First-principles data

crystal  space group  system  measured  method  remark  result
AuAg  R-3m  (11-20) surface, 8.8 Å film  -  PBEsol  doubtful: it includes the strain energy of another functional's geometry  surface energy σ 1.2 J m-2
ScS (scandium monosulphide)  Immm  -  ScS (Fm-3m): band gap = 0 eV (a metal, no gap)  revPBE  -  calculated bandgap energy 0.0 eV
rocksalt scandium mononitride  Fm-3m  neutral scandium vacancy, 32-atom supercell  -  PBEsol  -  average displacement of first-nearest-neighbor atoms away from the defect site 0.125 Å; maximum host-atom displacement 0.125 Å
intermetallic MgYAg  P-62m  (10-10) face, t_film = 13.1 Å  -  r²SCAN  -  surface energy σ 1.2 J m-2
SnGeO4  Cmmm  -  -  PBEsol  -  Γ-point frequency of the computational cell's topmost phonon branch 773.3 1/cm
MgZnO2 (magnesium zinc oxide)  R-3m  aluminum dopant on a zinc site, substituted fraction x = 1/7  -  PBE  -  length of lattice vector a 3.052 Å; length of lattice vector c 14.84 Å; average nearest-neighbor distance at the 6-coordinate dopant site 2.006 Å; change in cell volume per atom 0.889 %
CoCu  C2/m  (100) surface, 12.1 Å film  -  r²SCAN  doubtful: it includes the strain energy of another functional's geometry  surface energy σ 1.8 J m-2
WTiTe4 (tungsten titanium telluride)  -  freestanding sheet  -  r²SCAN  -  work function φ 5.0 eV
W2SSe3  P3m1  neutral selenium antisite on the tungsten site (next to 3 S and 3 Se), 24-atom cell, μ_i = μ_i(pure element)  -  SevenNet-l3i5 (machine-learned potential)  doubtful: it includes the strain energy of another functional's geometry  defect formation enthalpy ΔH_f 4.6 eV
gamma-titanium monoaluminide  -  indium dopant on an aluminum site, substituted fraction x = 1/16  -  PET-MAD-S 1.6 (machine-learned potential)  -  substitutional energy 0.5 eV
Sb2Te3 (antimony tritelluride)  Pnma  neutral antimony vacancy (6-fold site), Sb-rich environment, 40 atoms per supercell  -  LDA  doubtful: it includes the strain energy of another functional's geometry  defect formation enthalpy ΔH_f 1.5 eV
ZrTa6C7 (zirconium tantalum carbide)  R-3m  -  -  r²SCAN  -  electronic DOS in a window of about ±0.4 eV centered on the Fermi energy 0.280 states/eV per atom
Cs2TeBrCl5  I4mm  -  -  PBEsol  -  static relative permittivity 8
ZrTa2C3 (zirconium tantalum carbide)  Immm  (001) face, t_film = 9.6 Å  -  PBE  -  work function φ 4.3 eV
Zn2SSe  Cm  (010) face, t_film = 7.8 Å  -  PBEsol  -  ionization potential 6.0 eV
Al2In3As2Sb3  R3m  -  -  PBE  -  enthalpy of formation -0.2 eV atom⁻¹
GdN (gadolinium mononitride)  Fm-3m  (001) face, t_film = 19.7 Å  -  PBE  -  largest single-site spin moment (m_max) 6.943 μ_B
A15 niobium stannide  Pm-3n  neutral tin antisite on the niobium site, Sn-rich environment, 32 atoms per supercell  -  r²SCAN  -  defect formation enthalpy ΔH_f 0.1 eV
SnSiGe2  Pm  As substituting for Ge (site 2 of 6), 8.33% As  -  PBE  -  length of lattice vector a 7.277 Å; lattice parameter b 4.200 Å; length of lattice vector c 10.20 Å; average nearest-neighbor distance at the 4-coordinate dopant site 2.597 Å; change in cell volume per atom 0.725 %
HfGeO4 (hafnium germanate)  Cmmm  (100) face, t_film = 12.9 Å  -  PBEsol  -  CBM depth below vacuum 6.6 eV
SnGe  F-43m  (110) surface, 10.8 Å film, hydrogen-capped  -  r²SCAN  -  calculated minimum vertical band gap 0.868 eV
PtSn3S6Se2  P1  -  -  PBE+D3(BJ)  -  calculated widest gap in the density of states around E_F 0.613 eV; calculated energy separation between the highest filled and lowest empty states 0.613 eV
theta-aluminium oxide  -  -  Al2O3 (phase not stated): formation enthalpy = -1669.8 kJ/mol (298 K)  PBEsol  doubtful: it includes the strain energy of another functional's geometry  enthalpy of formation -3.0 eV atom⁻¹
WS3 (tungsten trisulphide)  P4/ncc  freestanding sheet, 1-layer slab  -  HSE06@PBE  -  calculated bandgap energy 1.6 eV